C16H10O10Zn2 (P-1): theory against experiment

### Volume
| source | value | notes |
|---|---|---|
| r²SCAN+rVV10 | 9.58 Å³/atom | calculated |
| expt. | 10.15 Å³/atom | 296 K, diffraction |